DFT results

At the MS-B86bl level, AlIrO₄ (I4₁md, No. 109) shows a volume of 9.9 Å³ per atom.
At the HSE06+D3 level, HRhS₂ (Pmn2₁, No. 31) (under biaxial strain of -1.6% in the (010) plane) shows a volume of 15.6 Å³ per atom.
According to r²SCAN, Ba2SrAu (Pmmn) has a volume of 48.1 Å³ per atom.
At the vdW-DF-cx level, WC-type ZrTe shows a volume of 24.0 Å³ per atom. As measured, it has a volume of 23.63 Å³/atom (diffraction).